DFT results

[PBEsol+SOC] Pb2S2TeZn in I4mm, No. 107, lattice parameters set to Pb2SnS2Te values: electronic DOS in a window of about ±0.2 eV centered on the Fermi energy = 0.214 states/eV per atom
[rev-vdW-DF2] Al2Ni in P-3m1, No. 164, uniaxially strained by -2.4% along [0001]: mean atomic volume = 13.6 Å³/atom
[HSE06@PBE] GaSbSeTe2, 2D form: computed VBM–CBM gap = 0.59 eV
[vdW-DF] TaV2W in Fm-3m, No. 225: lowest zone-center optical phonon frequency (negative if imaginary) = 142.2 cm^-1
[PBEsol] CaH12I2O6 in P321, No. 150: effective mass of electrons = 0.37 m0
[PBE] NbN in Fm-3m: avg. Fermi velocity v_F = 8.643 10⁵ m/s, G_VRH = 123.0 GPa, Hill-averaged Young's modulus = 325.9 GPa, C11 = 648.4 GPa, C12 = 140.9 GPa, C44 = 72.24 GPa; vs lab value: shear modulus = 165 GPa (Voigt average of elastic constants measured by neutron scattering), Young's modulus = 360 GPa (cubic, 298 K), C11 = 608 GPa (295 K, neutron scattering), C12 = 134 GPa (295 K, neutron scattering), C44 = 117 GPa (295 K, neutron scattering)
[rev-vdW-DF2] BGa3In4N8 in Pm, No. 6 (remark: doubtful: it includes the strain energy of another functional's geometry): formation energy = -0.15 eV atom⁻¹
[PBE] MgAl2SiO6 in P-6m2: computed minimum direct band gap = 1.414 eV
[optB86b-vdW] B2 AlCo in Pm-3m, No. 221: mean atomic volume = 11.4 Å³/atom
[r²SCAN+rVV10] CdMgTe2 in R3m, No. 160: computed minimum direct band gap = 1.835 eV
[rev-vdW-DF2] Ge2SSe in Pmn2_1, No. 31: mean atomic volume = 22.3 Å³/atom
[rVV10] AlAs2B3N2 in Pmm2, No. 25 (remark: doubtful: the gap is so narrow that the bands may be inverted): hole conductivity effective mass (directional harmonic mean) = 0.346 m0
[PBE] CdNaO2 in P4/mmm, No. 123: bulk elastic modulus = 90 GPa
[PBEsol] ReS4W, 2D form: E_vac − E_F = 4.39 eV
[PBE] MnPtS2 in C2/m, No. 12: maximum spin magnetic moment on a single atom = 4.157 μB
[PBE] α-cristobalite silicon dioxide: mean atomic volume = 15.3 Å³/atom; vs lab value: volume = 14.36 Å³/atom (301 K, diffraction)
[PET-OMAD-S (machine-learned potential)] cubic Laves phase LaAl2 in Fd-3m: G_VRH = 31.59 GPa, Hill-averaged Young's modulus = 80.93 GPa, C11 = 122.2 GPa, C12 = 31.24 GPa, C44 = 24.66 GPa, ν_H = 0.281; vs lab value: C11 = 144 GPa
[MACE-MPA-0+D3(BJ) (machine-learned potential)] gallium(III) arsenide (GaAs) in F-43m, No. 216, lattice parameters set to GaP values: aggregate compressional wave velocity V_P = 5.242 km s⁻¹, polycrystalline shear wave velocity = 2.390 km s⁻¹, Debye temperature from elastic constants = 294.4 K; vs lab value: unstrained GaAs (F-43m): longitudinal speed of sound = 5.24 km/s, transverse speed of sound = 3.35 km/s (300 K); unstrained GaAs (zincblende, F-43m): Debye temperature = 346 K (from elastic constants)
[PET-OMAD-S (machine-learned potential)] Al8CuMo2Ru in Pmm2, No. 25, biaxial ε_∥ = +1%, (001) plane: strain energy = 3.115 meV atom⁻¹, average in-plane stress (σ_xx + σ_yy)/2 (tensile > 0) = 2.794 GPa
[PBE] GeRu in P2_13, No. 198, lattice parameters set to RuSi values: average nearest-neighbor distance ⟨d_NN⟩ = 2.427 angstrom, average nearest-neighbor distance at the 13-coordinate Ge site = 2.725 angstrom
[PET-OMat-S (machine-learned potential)] I6MoNa3 in Fm-3m, No. 225, pressurized to 15 GPa: mean atomic volume = 27.9 Å³/atom
[PBE] AlGa2Sb3 in Imm2, No. 44, pressurized to 4.5 GPa (remark: without LO-TO splitting): highest-frequency Γ mode without LO–TO splitting = 333 cm^-1
[rVV10] AlAs3B2 in P3m1, No. 156, biaxial ε_∥ = +1.6%, (0001) plane: out-of-plane strain ε_⊥ for the (0001) orientation = -0.503 %
[r2SCAN] GeO8Si3 in P3, No. 143, pressurized to 3 GPa: mean atomic volume = 15.1 Å³/atom